Computed values

## MgTe in Fm-3m
HSEsol results
theoretical bandgap energy: 1.07 eV
experiment: MgTe (F-43m): band gap = 3.67 eV (2 K)

## Br2Pb in Pnma, two-dimensional crystal, 2-layer stack
r2SCAN+rVV10 results
theoretical bandgap energy: 3.04 eV

## ZnCd3O4 in P-43m
WC results
theoretical bandgap energy: 0.00 eV
experiment: ZnCd3O4 (alloy, Fm-3m): optical gap = 2.8 eV

## AsFeLi in P4/nmm
vdW-DF-C09 results
theoretical bandgap energy: 0.00 eV

## Ge3Si2Sn in Imm2, (010) surface plane, hydrogen-terminated film, 12.1 Å thick
PBE0@PBE results
theoretical bandgap energy: 1.87 eV

## CdTe3Zn2 in P3m1
PBE0@PBE results
theoretical bandgap energy: 2.55 eV

## ordered AlAs0.5Sb0.5 in P3m1
HSEsol results
theoretical bandgap energy: 0.89 eV

## Si2As2O in Cmc21
HSE06 hybrid DFT results
theoretical bandgap energy: 1.72 eV

## BeTe in F-43m
HSE06@PBE results
theoretical bandgap energy: 2.56 eV
experiment: band gap = 2.8 eV

## CdI2-type HfS2, two-dimensional crystal, 2-layer stack
HSE06 hybrid DFT results
theoretical bandgap energy: 1.94 eV
experiment: bulk HfS2 (1T octahedral layered, P-3m1): band gap = 1.96 eV

## ordered Sc0.5Al0.5N in P4/mmm, (110) surface plane, film thickness 8.7 Å
HSEsol results
theoretical bandgap energy: 2.49 eV

## PS3Zn in C2/m
HSE06@PBE results
theoretical bandgap energy: 3.17 eV
experiment: optical gap = 3.4 eV

## HgLu2S4 in Fd-3m
HSEsol results
theoretical bandgap energy: 1.17 eV

## rhombohedral AlF3
revPBE+D3(BJ) results
theoretical bandgap energy: 8.15 eV
experiment: band gap = 11.0 eV (approximate value)

## Au2O3 in Fdd2
PW91 results
theoretical bandgap energy: 0.68 eV

## Mg6SeTe5 in P-3m1
PBE0@PBE results
theoretical bandgap energy: 1.74 eV

## BeCd2Te3 in Imm2
DFT (PBEsol) results
theoretical bandgap energy: 1.23 eV

## beta-N4Si3 in P63/m
HSE06@PBE results
theoretical bandgap energy: 5.72 eV
experiment: N4Si3 (amorphous): band gap = 5.0 eV (approximate value)

## CaMgSi2O6 in R-3
HSE06 hybrid DFT results
theoretical bandgap energy: 7.03 eV

## AsClLuTl in R3m, two-dimensional crystal, 2-layer stack
PBEsol+D3(BJ) results
theoretical bandgap energy: 0.95 eV

## Ge2Al2Se5 in P-3m1
r2SCAN meta-GGA results
theoretical bandgap energy: 0.00 eV

## AlGaIn2SeTe3 in Immm
DFT (PBEsol) results
theoretical bandgap energy: 0.00 eV

## Ge2ScSi2V in Amm2, (010) surface plane, film thickness 3.6 Å
DFT (PBEsol) results
theoretical bandgap energy: 0.00 eV

## Cs2O in Pnnm, (001) surface, 6.3 Å film
DFT (PBEsol) results
theoretical bandgap energy: 0.22 eV
experiment: bulk Cs2O (R-3m): band gap = 2.0 eV (approximate)